{"formula": "iron monoboride", "sg": "I4_1/amd, #141", "xc": "PBEsol", "magnetic moment [μB per atom]": 0.68, "measured": "FeB (Pnma): saturation moment per atom 0.549 μB (powder, magnetometry)"}
{"formula": "GeMnPd", "sg": "P-62m, #189", "xc": "WC", "magnetic moment [μB per atom]": 1.11, "measured": "net moment 1.17 μB/atom (at 6 K)"}
{"formula": "Cu2Ni", "sg": "Immm, #71", "case": "(100) slab, thickness t = 3.7 Å", "xc": "r2SCAN", "magnetic moment [μB per atom]": 0.21}
{"formula": "iron monoxide", "sg": "P4_2/mmc, #131", "xc": "LDA", "remark": "not the ground state", "magnetic moment [μB per atom]": 1.17}
{"formula": "MnSb4", "sg": "C2/m, #12", "xc": "PBE", "magnetic moment [μB per atom]": 0.51}
{"formula": "rokühnite (Cl2FeH4O2)", "case": "(110) slab, thickness t = 17.3 Å", "xc": "PBE", "magnetic moment [μB per atom]": 0.44}
{"formula": "Fe2Co2PdPtMnNi", "sg": "R3m", "xc": "PBEsol", "magnetic moment [μB per atom]": 1.75}
{"formula": "CoLuMnSi2", "sg": "I-4m2, #119", "xc": "r²SCAN+rVV10", "magnetic moment [μB per atom]": 0.67}
{"formula": "OsCrSb3As", "sg": "Pm", "xc": "r2SCAN", "magnetic moment [μB per atom]": 0.33}
{"formula": "MnO2Zn", "sg": "P-6m2, #187", "case": "(11-20) slab, thickness t = 7.1 Å", "xc": "PBEsol", "remark": "not the ground state", "magnetic moment [μB per atom]": 1.22}
{"formula": "nickel monohydride", "case": "(001)-oriented film, thickness ≈ 11 Å, Co substituted for the outermost Ni", "xc": "WC", "magnetic moment [μB per atom]": 0.27}
{"formula": "B2 CoFe", "sg": "Pm-3m, #221", "xc": "PBEsol", "magnetic moment [μB per atom]": 2.25, "measured": "saturation moment per atom 2.4 μB (nearly complete atomic order)"}